[r2SCAN] dimethyltellurium diiodide in C2/c, no. 15: bulk modulus = 4 GPa
[r2SCAN+rVV10] NaLa(CO3)2 in Pmc2_1, no. 26: bulk modulus = 50 GPa
[r2SCAN] RbZnSn3 in Cmcm: bulk modulus = 38 GPa
[r2SCAN] KBiO2 in C2/c: bulk modulus = 32 GPa
[r2SCAN+rVV10] rock-salt MgS in Fm-3m: bulk modulus = 82 GPa; vs measured: bulk modulus 78.9 GPa (powder, high-pressure equation of state)
[r2SCAN+U] Ga2VO4 in P4_122, no. 91: bulk modulus = 202 GPa
[r2SCAN] Sr3Rh4Pb13 in Pm-3n, no. 223: bulk modulus = 62 GPa
[r2SCAN] MnFeB2 in Amm2, no. 38: bulk modulus = 239 GPa